{"compound": "LaSc3As4Te4", "space_group": "Pm, monoclinic", "method": "WC", "remark": "doubtful: it includes the strain energy of another functional's geometry", "formation energy [eV/atom]": -1.12}
{"compound": "CaPbSn2O6", "space_group": "Amm2", "system": "Sc substituting for Ca, 25% Sc", "method": "r2SCAN", "cell length a [angstrom]": 3.806, "cell length b [angstrom]": 7.774, "lattice parameter c [angstrom]": 9.612, "average distance from the dopant site to its 8 nearest neighbors [angstrom]": 2.338, "relative change in volume per atom [%]": 0.433}
{"compound": "rhombohedral Al4C3", "space_group": "R-3m", "system": "W substituting for Al (4-fold site), 1 in 28", "method": "r2SCAN", "cell length a [angstrom]": 3.352, "lattice parameter c [angstrom]": 24.84, "average distance from the dopant site to its 4 nearest neighbors [angstrom]": 2.133, "relative change in volume per atom [%]": 0.462}
{"compound": "Ru4FeAl5", "space_group": "P4/mmm, tetragonal", "system": "(110) slab, 4.2 Å film", "method": "r2SCAN", "remark": "doubtful", "specific surface energy [J m-2]": 2.35}
{"compound": "Rh3Zn2Sb", "space_group": "P-3m1", "method": "HSE06", "near-Fermi-level density of states (DOS, window half-width ≈ 0.2 eV) [states/eV per atom]": 0.333}
{"compound": "B1 aluminum nitride", "method": "HSE06", "cell length a [angstrom]": 4.031, "theoretical density [g cm⁻³]": 4.156, "nearest-neighbor distance averaged over all atoms [angstrom]": 2.016, "average bond length from Al to its 6 closest atoms [angstrom]": 2.016, "expt.": "a = 4.045 Å (powder); AlN (wurtzite, P63mc): density = 3.3 g/cm³ (298 K)"}
{"compound": "LaPt4Ni", "space_group": "P-31m, trigonal", "method": "r2SCAN", "cell length a [angstrom]": 5.389, "lattice parameter c [angstrom]": 8.460}
{"compound": "CoNi2InSb", "space_group": "P-6m2, hexagonal", "system": "neutral Ni antisite on the Sb site, 30-atom cell, from the pure elements", "method": "PET-OMat-S (machine-learned potential)", "energy of formation [eV]": 1.73}
{"compound": "fergusonite LaNbO4", "space_group": "C2/c", "system": "Pb substituting for Nb, 1 in 4", "method": "HSE06", "calculated largest gap near EF [eV]": 3.355, "calculated E_gap (HOMO-LUMO) [eV]": 0.189, "total magnetization of the cell [μB]": 1, "maximum site-projected spin moment [μB]": 0.296, "expt.": "undoped LaNbO4 (monoclinic fergusonite, C2/c): band gap = 4.35 eV (powder, UV-vis diffuse reflectance)"}
{"compound": "B20 ruthenium monosilicide", "system": "Fe substituting for Si, 1 in 16", "method": "r2SCAN", "cell length a [angstrom]": 4.706, "average distance from the dopant site to its 13 nearest neighbors [angstrom]": 2.701, "relative change in volume per atom [%]": 0.023}
{"compound": "Ta4CuTe4Se4", "space_group": "I-4m2", "system": "neutral Cu interstitial, 26-atom cell", "method": "BEEF-vdW", "near-Fermi-level density of states (DOS, window half-width ≈ 0.4 eV) [states/eV per atom]": 0.538}
{"compound": "LaIrAuAl5", "space_group": "Imm2", "system": "(100) surface, 10.3 Å film", "method": "r2SCAN", "work function Φ [eV]": 4.33}
{"compound": "BaVF6", "space_group": "R-3m, rhombohedral", "system": "(11-20) slab, 3.7 Å film", "method": "HSE06", "maximum site-projected spin moment [μB]": 0.835}
{"compound": "cuprous mercuric iodide (Cu2HgI4)", "space_group": "P-42m, tetragonal", "system": "In substituting for Hg, 1 in 4", "method": "PBEsol", "remark": "doubtful", "total magnetization of the cell [μB]": 0.481, "maximum site-projected spin moment [μB]": 0.108}
{"compound": "Pd5SnSe2", "system": "sheet", "method": "HSE06", "work function Φ [eV]": 5.12}
{"compound": "V5Cr4Ni", "space_group": "P4/mmm", "system": "(110) surface, 8.2 Å film", "method": "HSE06", "calculated VBM–CBM gap [eV]": 0.00}